How well do first-principles methods describe C8H5N5 (P-1)?

### Volume
| source | value | notes |
|---|---|---|
| r²SCAN+rVV10 | 11.07 Å³/atom | calculated |
| experiment | 11.91 Å³/atom | 293 K, diffraction |